{"compound": "PbCa2Br6", "space_group": "C2/m, No. 12", "method": "rVV10", "G_VRH [GPa]": 8.26, "E_VRH [GPa]": 21.57, "polycrystalline Poisson's ratio ν (Hill average)": 0.306}
{"compound": "Ta2SrBa3O9", "space_group": "P-3m1, No. 164", "method": "DFT-r2SCAN", "G_VRH [GPa]": 59.41, "E_VRH [GPa]": 150.8, "elastic constant C11 [GPa]": 216.8, "elastic constant C12 [GPa]": 77.16, "elastic constant C13 [GPa]": 77.15, "elastic constant C33 [GPa]": 122.0}
{"compound": "AgTi2Zr3", "space_group": "P4/mmm, No. 123", "method": "EAM (force field)", "G_VRH [GPa]": 30.43, "E_VRH [GPa]": 83.34, "elastic constant C11 [GPa]": 161.6, "elastic constant C12 [GPa]": 66.58, "elastic constant C13 [GPa]": 99.57, "elastic constant C33 [GPa]": 109.9}
{"compound": "K2O6IBr", "space_group": "R3m, No. 160", "method": "SevenNet-0 (machine-learned potential)", "G_VRH [GPa]": 8.77, "E_VRH [GPa]": 22.71, "elastic constant C11 [GPa]": 40.01, "elastic constant C12 [GPa]": 18.38, "elastic constant C13 [GPa]": 10.97, "elastic constant C33 [GPa]": 19.52}
{"compound": "Sr4Ba2N3H3", "space_group": "C2/m, No. 12", "method": "DFT-r2SCAN", "G_VRH [GPa]": 22.68, "E_VRH [GPa]": 56.72, "energy of mixing ΔE_mix (reference states: Ba2NH and Sr2NH, both in space group P-3m1) [meV atom⁻¹]": 3.870, "polycrystalline Poisson's ratio ν (Hill average)": 0.251, "polycrystalline P-wave velocity [km/s]": 3.898, "polycrystalline shear wave velocity [km/s]": 2.249}
{"compound": "Al3Ga3P2As4", "space_group": "Pm, No. 6", "method": "DFT-PBEsol", "G_VRH [GPa]": 43.85, "E_VRH [GPa]": 110.2, "polycrystalline Poisson's ratio ν (Hill average)": 0.257, "theoretical Vickers hardness (Hv, empirical model) [GPa]": 6.621}
{"compound": "CuPdLu2", "space_group": "Pmc21, No. 26", "method": "PET-OMat-S (machine-learned potential)", "G_VRH [GPa]": 30.87, "E_VRH [GPa]": 82.64, "maximum zone-centre vibrational frequency of the computational cell [cm-1]": 156.8, "polycrystalline Poisson's ratio ν (Hill average)": 0.338, "polycrystalline P-wave velocity [km/s]": 3.472, "polycrystalline shear wave velocity [km/s]": 1.716}
{"compound": "MnCu4Te2Se2", "space_group": "C2, No. 5", "method": "PET-OMat-S (machine-learned potential)", "G_VRH [GPa]": 18.22, "E_VRH [GPa]": 49.26, "maximum zone-centre vibrational frequency of the computational cell [cm-1]": 224.6, "energy of mixing ΔE_mix (reference states: Cu4MnSe4 and Cu4MnTe4, both in space group I-42m) [meV atom⁻¹]": 4.136, "polycrystalline Poisson's ratio ν (Hill average)": 0.352, "polycrystalline P-wave velocity [km/s]": 3.599}
{"compound": "AlZn4Ti5", "space_group": "P4/mmm, No. 123", "method": "DFT-r2SCAN", "remark": "doubtful", "G_VRH [GPa]": 69.33, "E_VRH [GPa]": 173.7, "elastic constant C11 [GPa]": 207.5, "elastic constant C12 [GPa]": 49.53, "elastic constant C13 [GPa]": 93.59, "elastic constant C33 [GPa]": 166.2}
{"compound": "Cu3CaGe4O12", "space_group": "Im-3, No. 204", "method": "DFT-PBEsol", "G_VRH [GPa]": 126.1, "E_VRH [GPa]": 317.1, "elastic constant C11 [GPa]": 397.4, "elastic constant C12 [GPa]": 127.7, "elastic constant C44 [GPa]": 120.7, "largest local spin magnetic moment μ_spin [μ_B]": 0.613, "measured": "ordered moment = 1.1 μB (polycrystal, for Cu, 5 K, SQUID saturation magnetization per Cu)"}
{"compound": "VTiGe", "space_group": "Pnma, No. 62", "method": "PET-MAD-S 1.6 (machine-learned potential)", "G_VRH [GPa]": 80.10, "E_VRH [GPa]": 202.3, "polycrystalline Poisson's ratio ν (Hill average)": 0.263, "polycrystalline P-wave velocity [km/s]": 6.286, "polycrystalline shear wave velocity [km/s]": 3.567, "Debye characteristic temperature from elastic data [K]": 478.0}
{"compound": "CuRu4Nb3", "space_group": "I4/mmm, No. 139", "method": "PET-MAD-S 1.6 (machine-learned potential)", "G_VRH [GPa]": 86.64, "E_VRH [GPa]": 226.8, "elastic constant C11 [GPa]": 326.6, "elastic constant C12 [GPa]": 142.3, "elastic constant C13 [GPa]": 129.2, "elastic constant C33 [GPa]": 326.2}
{"compound": "MoSi3C4", "space_group": "Cm, No. 8", "method": "PET-OMat-S (machine-learned potential)", "G_VRH [GPa]": 100.9, "E_VRH [GPa]": 258.7, "polycrystalline Poisson's ratio ν (Hill average)": 0.282, "polycrystalline P-wave velocity [km/s]": 8.840, "polycrystalline shear wave velocity [km/s]": 4.870, "Debye characteristic temperature from elastic data [K]": 723.6}
{"compound": "Ga4TeSeS2", "space_group": "Cm", "method": "PET-OMAD-S+D3(BJ) (machine-learned potential)", "G_VRH [GPa]": 22.90, "E_VRH [GPa]": 57.04, "polycrystalline Poisson's ratio ν (Hill average)": 0.245}
{"compound": "NbWAl6", "space_group": "C2/m", "method": "PET-OMat-S (machine-learned potential)", "G_VRH [GPa]": 86.77, "E_VRH [GPa]": 213.7, "polycrystalline Poisson's ratio ν (Hill average)": 0.231, "polycrystalline P-wave velocity [km/s]": 6.516, "polycrystalline shear wave velocity [km/s]": 3.852, "Debye characteristic temperature from elastic data [K]": 508.8}
{"compound": "Y2O3", "space_group": "R-3c, No. 167", "method": "DFT-r2SCAN", "G_VRH [GPa]": 66.82, "E_VRH [GPa]": 174.2, "elastic constant C11 [GPa]": 271.5, "elastic constant C12 [GPa]": 135.0, "elastic constant C13 [GPa]": 94.86, "elastic constant C33 [GPa]": 182.8, "measured": "Y2O3 (Ia-3): shear modulus = 69.6 GPa (ceramic, 298 K, extrapolated to zero porosity), Young's modulus = 171.5 GPa"}
{"compound": "Ru5Cr", "space_group": "Cm, No. 8", "method": "PET-OMat-S (machine-learned potential)", "G_VRH [GPa]": 154.6, "E_VRH [GPa]": 391.1, "polycrystalline Poisson's ratio ν (Hill average)": 0.265, "polycrystalline P-wave velocity [km/s]": 6.496, "polycrystalline shear wave velocity [km/s]": 3.673, "Debye characteristic temperature from elastic data [K]": 511.3}
{"compound": "AlScLa2O6", "space_group": "R-3, No. 148", "method": "MACE-MPA-0 (machine-learned potential)", "G_VRH [GPa]": 69.50, "E_VRH [GPa]": 183.9, "maximum zone-centre vibrational frequency of the computational cell [cm-1]": 677.9, "polycrystalline Poisson's ratio ν (Hill average)": 0.323, "polycrystalline P-wave velocity [km/s]": 6.638, "polycrystalline shear wave velocity [km/s]": 3.391}
{"compound": "SnTiCo2O6", "space_group": "R3, No. 146", "method": "rigid-ion Morse (force field)", "G_VRH [GPa]": 66.24, "E_VRH [GPa]": 172.9, "maximum zone-centre vibrational frequency of the computational cell [cm-1]": 765.3, "energy of mixing ΔE_mix (reference states: CoTiO3 and CoSnO3, both in space group R-3) [meV atom⁻¹]": 1.435, "polycrystalline Poisson's ratio ν (Hill average)": 0.305, "polycrystalline P-wave velocity [km/s]": 6.425}
{"compound": "In3Ti4", "space_group": "P63/m, No. 176", "method": "PET-OMat-S (machine-learned potential)", "G_VRH [GPa]": 28.82, "E_VRH [GPa]": 78.10, "elastic constant C11 [GPa]": 127.7, "elastic constant C12 [GPa]": 68.66, "elastic constant C13 [GPa]": 66.87, "elastic constant C33 [GPa]": 149.3}
{"compound": "ZrIn3Y3Te8", "space_group": "R-3m, No. 166", "method": "SG4", "G_VRH [GPa]": 22.60, "E_VRH [GPa]": 53.41, "elastic constant C11 [GPa]": 57.29, "elastic constant C12 [GPa]": 11.44, "elastic constant C13 [GPa]": 15.65}
{"compound": "SnCu3Sb", "space_group": "P21/m, No. 11", "method": "PET-OMat-S (machine-learned potential)", "G_VRH [GPa]": 17.90, "E_VRH [GPa]": 50.13, "maximum zone-centre vibrational frequency of the computational cell [cm-1]": 178.6, "polycrystalline Poisson's ratio ν (Hill average)": 0.400, "polycrystalline P-wave velocity [km/s]": 3.624, "polycrystalline shear wave velocity [km/s]": 1.477}
{"compound": "Hf2TiRu6Fe3C3", "space_group": "C2/m", "method": "PET-OMat-S (machine-learned potential)", "G_VRH [GPa]": 153.7, "E_VRH [GPa]": 379.6, "maximum zone-centre vibrational frequency of the computational cell [cm-1]": 722.7, "energy of mixing ΔE_mix (reference states: HfRu2FeC and TiRu2FeC, both in space group P4/mmm) [meV atom⁻¹]": 2.076, "polycrystalline Poisson's ratio ν (Hill average)": 0.234, "polycrystalline P-wave velocity [km/s]": 6.440}
{"compound": "Rb2Cs2OAt2", "space_group": "I4/mmm, No. 139", "method": "DFT-PBEsol", "G_VRH [GPa]": 4.04, "E_VRH [GPa]": 10.79, "elastic constant C11 [GPa]": 23.28, "elastic constant C12 [GPa]": 7.24, "elastic constant C13 [GPa]": 4.46}
{"compound": "Co5Mn6Ge", "space_group": "Cmmm, No. 65", "method": "PET-OMat-S (machine-learned potential)", "G_VRH [GPa]": 70.39, "E_VRH [GPa]": 179.4, "polycrystalline Poisson's ratio ν (Hill average)": 0.275, "polycrystalline P-wave velocity [km/s]": 5.346, "polycrystalline shear wave velocity [km/s]": 2.980, "Debye characteristic temperature from elastic data [K]": 429.5}
{"compound": "Sc2SbTe", "space_group": "P63/mmc", "method": "PET-OMat-S (machine-learned potential)", "G_VRH [GPa]": 35.45, "E_VRH [GPa]": 89.67, "elastic constant C11 [GPa]": 97.43, "elastic constant C12 [GPa]": 41.41, "elastic constant C13 [GPa]": 48.13, "elastic constant C33 [GPa]": 101.9}
{"compound": "VTi2WO8", "space_group": "Cmmm, No. 65", "method": "MACE-MPA-0 (machine-learned potential)", "remark": "not the ground state", "G_VRH [GPa]": 75.61, "E_VRH [GPa]": 199.9, "polycrystalline Poisson's ratio ν (Hill average)": 0.322, "polycrystalline P-wave velocity [km/s]": 7.109, "polycrystalline shear wave velocity [km/s]": 3.644, "Debye characteristic temperature from elastic data [K]": 544.1}
{"compound": "GaInBaO4", "space_group": "Imma, No. 74", "method": "DFT-r2SCAN", "G_VRH [GPa]": 25.63, "E_VRH [GPa]": 72.10, "polycrystalline Poisson's ratio ν (Hill average)": 0.407, "polycrystalline P-wave velocity [km/s]": 5.106, "polycrystalline shear wave velocity [km/s]": 2.026, "Debye characteristic temperature from elastic data [K]": 279.2}
{"compound": "SrLiSb", "space_group": "P4/nmm, No. 129", "method": "HSE12", "G_VRH [GPa]": 26.09, "E_VRH [GPa]": 63.00, "elastic constant C11 [GPa]": 77.94, "elastic constant C12 [GPa]": 13.73, "elastic constant C13 [GPa]": 23.82, "elastic constant C33 [GPa]": 48.41}
{"compound": "SnGe2SiO8", "space_group": "P2/m, No. 10", "method": "rigid-ion Morse (force field)", "G_VRH [GPa]": 133.9, "E_VRH [GPa]": 345.0, "maximum zone-centre vibrational frequency of the computational cell [cm-1]": 956.8, "polycrystalline Poisson's ratio ν (Hill average)": 0.288, "polycrystalline P-wave velocity [km/s]": 8.676, "polycrystalline shear wave velocity [km/s]": 4.735}
{"compound": "Rb2PdI6", "space_group": "I4/m", "method": "SevenNet-0 (machine-learned potential)", "remark": "doubtful", "G_VRH [GPa]": 2.09, "E_VRH [GPa]": 5.83, "elastic constant C11 [GPa]": 12.25, "elastic constant C12 [GPa]": 7.31, "elastic constant C13 [GPa]": 8.15, "elastic constant C33 [GPa]": 11.41}
{"compound": "AlPtCa", "space_group": "Pbcm, No. 57", "method": "MACE-MPA-0 (machine-learned potential)", "G_VRH [GPa]": 30.88, "E_VRH [GPa]": 80.37, "polycrystalline Poisson's ratio ν (Hill average)": 0.301, "polycrystalline P-wave velocity [km/s]": 3.974, "polycrystalline shear wave velocity [km/s]": 2.119, "Debye characteristic temperature from elastic data [K]": 255.1}